Computed values

iron orthoniobate (FeNbO4) (Pnc2) | r2SCAN+SOC (remark: not the ground state) | magnetic moment 0.8 μ_B/atom
Ti3GaC (Cmcm), -2.4% uniaxial strain along [001], other dimensions held | r2SCAN+SOC | average DOS within approximately ±0.2 eV of the Fermi level 0.607 states/eV per atom | strain-induced change in total energy 9.040 meV/atom | uniaxial tensile stress (negative in compression) -8.882 GPa
Ba6Sr2MgCa3 (Imm2) | PET-OMAD-S (machine-learned potential) | Hill-averaged shear modulus GH 4.95 GPa | isotropic Young's modulus in the Voigt–Reuss–Hill (VRH) scheme 12.80 GPa | max. Γ phonon freq. (computed cell) 130.9 cm-1 | E_mix (ref. Ba2SrCa and Ba2MgCa, both F-43m) 11.36 meV/atom | νH 0.292 | longitudinal wave speed cL in a polycrystal 2.268 km s⁻¹
Mo3Mn (Cmmm) | PET-OMat-S (machine-learned potential) | Hill-averaged shear modulus GH 96.93 GPa | isotropic Young's modulus in the Voigt–Reuss–Hill (VRH) scheme 250.2 GPa | νH 0.291 | longitudinal wave speed cL in a polycrystal 5.822 km s⁻¹ | isotropic aggregate VS 3.162 km s⁻¹ | elastic-constant Debye temperature TD 428.9 K
Sr2Cu2Zn (Immm) | r2SCAN | average DOS within approximately ±0.2 eV of the Fermi level 0.474 states/eV per atom | intraband plasma frequency ωp (isotropic average) 4.061 eV | bulk resistivity × MFP, directional mean 18.23 10⁻¹⁶ Ω m²
KTe (P63/mmc) | r2SCAN | V/N 42 A^3/atom; vs experiment: volume 42.70 Å³/atom (diffraction)
Co6Zn3Si2Ge (Cmmm) | OFR2 | calculated band gap 0.0 eV
CaZnSi (Imma) | PBEsol | calculated band gap 0.0 eV
Sr2AgCuAs2 (P-6m2) | HSE06 | calculated band gap 0.5 eV
CoCu5 (P4/mmm) | MACE-MPA-0 (machine-learned potential) | Hill-averaged shear modulus GH 52.09 GPa | isotropic Young's modulus in the Voigt–Reuss–Hill (VRH) scheme 138.8 GPa | elastic tensor component C11 238.5 GPa | elastic tensor component C12 60.83 GPa | elastic tensor component C13 115.6 GPa | elastic tensor component C33 180.6 GPa
KCd2BO3BrCl (R3) | r2SCAN (remark: without LO-TO splitting) | highest optical phonon frequency at Γ 1248 cm-1
Nb5Hf (C2/m) | PET-OMat-S (machine-learned potential) | V/N 19 A^3/atom
Ti3V3C4Si2 (P3m1) | PBEsol | wavenumber of the lowest-lying optical phonon at the Brillouin zone centre (negative if imaginary) 97.12 cm-1 | phonon contribution to the basal-plane electrical resistivity at room temperature 14.26 μΩ·cm | phonon-limited resistivity along the c axis at room temperature 58.04 μΩ·cm | λ 0.280 | electronic mean free path at room temperature 11.30 nm
MnFeNi4Cu2N2 (I4/mmm) | MACE-MPA-0 (machine-learned potential) (remark: not the ground state) | isotropic aggregate VS 3.191 km s⁻¹ | elastic-constant Debye temperature TD 480.1 K
NbCo3Al2 (P4/mmm) | HSE06 | V/N 12 A^3/atom
Nb2Pd (Fmmm) | HSE06 | wavenumber of the lowest-lying optical phonon at the Brillouin zone centre (negative if imaginary) 82.10 cm-1
HfTiSn (I4mm) | r2SCAN | V/N 20 A^3/atom
ZrReSn2S8 (C2/m) | r2SCAN | lattice parameter a 12.60 Å | lattice parameter b 7.445 Å | cell parameter along the c axis 7.047 Å | mass per unit volume 4.602 g cm⁻³ | mean distance to the closest neighbouring atom 2.466 Å | β (conventional cell) 122.7 °
CdZnS2 (R3m) | Stillinger-Weber (force field) | V/N 22 A^3/atom
BaPdAgIn (R3m) | WC | average DOS within approximately ±0.2 eV of the Fermi level 0.579 states/eV per atom | average Fermi velocity 5.571 10⁵ m/s
ScInN2 (Pmmn) | PBEsol (remark: without LO-TO splitting) | highest optical phonon frequency at Γ 568 cm-1
Ir4P4Te3S (R3), +1.5% biaxial strain in the (0001) plane | r2SCAN | wavenumber of the lowest-lying optical phonon at the Brillouin zone centre (negative if imaginary) 99.95 cm-1
Os2AlInO8 (P-1) | LDA (remark: doubtful) | formation enthalpy -1.9 eV per atom
Fe4Ga3 (I4/mmm) | LDA | average DOS within approximately ±0.2 eV of the Fermi level 0.536 states/eV per atom | spin polarisation near the Fermi level -25.40 % | largest atomic spin magnetic moment 2.444 Bohr magnetons